{"formula": "vanadium copper germanide V12CuGe3", "sg": "Pmmm", "case": "neutral Cu antisite on the vanadium site (Cu_V) (site 3 of 5), 32-atom cell, from the pure elements", "xc": "GAM", "remark": "doubtful: it includes the strain energy of another functional's geometry", "E_f [eV]": 0.7}
{"formula": "intermetallic MnRhPt6", "sg": "I4/mmm", "case": "substitutional Ag on the Rh site (AgRh), 1 in 4", "xc": "DFT-PBEsol", "electronic density of states near the Fermi level (within about 0.4 eV) [states/eV per atom]": 1.108, "maximum spin magnetic moment on a single atom [μB]": 3.887}
{"formula": "SrPtAl6", "sg": "P4/mmm", "case": "Pd substituting for Pt, 1 in 4", "xc": "SG4", "ΔE_sub [eV]": 0.7}
{"formula": "scandium iron silicide Sc2Fe3Si", "sg": "P63/mmc", "case": "(10-10) facet, 12.7 Å film", "xc": "DFT-PBEsol", "surface energy [J/m^2]": 2.3}
{"formula": "SnGeSiO6", "sg": "P312", "xc": "DFT (LDA)", "remark": "doubtful: it includes the strain energy of another functional's geometry", "heat of formation [eV per atom]": -2.4}
{"formula": "intermetallic LaPtPdAl2", "sg": "P4/nmm", "xc": "hybrid DFT (HSE06)", "theoretical electronic band gap [eV]": 0.0}
{"formula": "TiMo4S8Se2", "case": "neutral Ti-on-Mo antisite (site 2 of 4) in a sheet, 30-atom cell, from the pure elements", "xc": "PET-MAD-S 1.6 (machine-learned potential)", "E_f [eV]": -0.9}
{"formula": "copper indium aluminum oxide Cu4In3AlO8", "sg": "P-3m1", "xc": "r2SCAN0", "theoretical max. energy gap near E_F [eV]": 2.814, "theoretical ε(lowest unoccupied) − ε(highest occupied) [eV]": 2.814}
{"formula": "Cu2HgGeSSe3", "sg": "Cm", "case": "(010) facet, 12.1 Å film", "xc": "hybrid DFT (HSE06)", "remark": "doubtful: it includes the strain energy of another functional's geometry", "surface energy [J/m^2]": 0.4}
{"formula": "Ti3C2N", "sg": "Immm", "case": "(010) facet, 8.5 Å film", "xc": "DFT-PBEsol", "theoretical electronic band gap [eV]": 0.0}
{"formula": "Y6In2CO", "sg": "Fm-3m", "case": "substitutional S on the O site (SO), 1 in 4", "xc": "DFT (LDA)", "remark": "doubtful: it includes the strain energy of another functional's geometry", "ΔE_sub [eV]": 3.7}
{"formula": "intermetallic WPt6Cu", "sg": "P4/mmm", "case": "substitutional Ni on the Cu site (NiCu), 1 in 4", "xc": "DFT-PBEsol", "ΔE_sub [eV]": 0.4}
{"formula": "BaRuIrAs2", "case": "(100) film, about 8 Å thick, with Cu for the outermost Ru", "xc": "DFT-PBEsol", "work function φ [eV]": 3.6}
{"formula": "antifluorite Mg2Ge", "case": "substitutional Ni on the Mg site (NiMg), 1 in 32", "xc": "hybrid DFT (HSE06)", "maximum spin magnetic moment on a single atom [μB]": 0.997}
{"formula": "MgCdZn4S2Se4", "sg": "P1", "xc": "DFT-PBEsol", "ε_s": 10}
{"formula": "Zn7S5Te2", "sg": "P1", "case": "substitutional Sb on the S site (SbS) (site 3 of 5), 1 in 10", "xc": "r2SCAN+rVV10+SOC", "theoretical max. energy gap near E_F [eV]": 1.281, "theoretical ε(lowest unoccupied) − ε(highest occupied) [eV]": 0.000}
{"formula": "intermetallic RuIr4", "sg": "I4/m", "case": "(110) facet, 4.3 Å film", "xc": "DFT-PBEsol", "surface energy [J/m^2]": 3.7}
{"formula": "Li2TeS3", "sg": "P21/c", "xc": "sX-LDA", "remark": "doubtful: the result may owe much to the strain of another method's geometry", "theoretical min. direct gap [eV]": 1.087, "measured": "band gap 1.95 eV (powder, diffuse reflectance)"}
{"formula": "titanium tungsten chromium nitride TiW2CrN2", "sg": "P4mm", "case": "(110) facet, 8.4 Å film", "xc": "DFT (r2SCAN)", "surface energy [J/m^2]": 2.2}
{"formula": "SrB4O7", "sg": "#31", "case": "B-site Zn (site 2 of 2), site fraction 1/16", "xc": "r2SCAN-L", "remark": "doubtful: it includes the strain energy of another functional's geometry", "ΔE_sub [eV]": 5.5}
{"formula": "hP12-WB2", "sg": "P63/mmc", "case": "F substituting for B (site 3 of 3), 1 in 32", "xc": "DFT (r2SCAN)", "ΔE_sub [eV]": 1.5}
{"formula": "TiNb7", "sg": "I4/mmm", "case": "(100) surface, 4.6 Å film", "xc": "DFT-PBEsol", "work function φ [eV]": 4.5}
{"formula": "strontium magnesium indium germanide Sr2Mg4InGe3", "sg": "P-4m2", "case": "neutral Ge antisite on the Mg site (GeMg) (site 2 of 3), 30-atom cell", "xc": "DFT (r2SCAN)", "average outward relaxation of the first-neighbor shell around the defect [Å]": -0.061, "maximum atomic displacement in the host lattice [Å]": 0.111}
{"formula": "cadmium zinc sulfide CdZnS2", "sg": "Cm", "case": "neutral Cd vacancy (VCd) (site 1 of 2), 32-atom cell", "xc": "r2SCAN+rVV10", "remark": "doubtful: the moment doesn't fit the electron count, so bands are partly filled on this k-mesh", "net spin magnetisation per cell [μB]": 1.785, "maximum spin magnetic moment on a single atom [μB]": 0.227}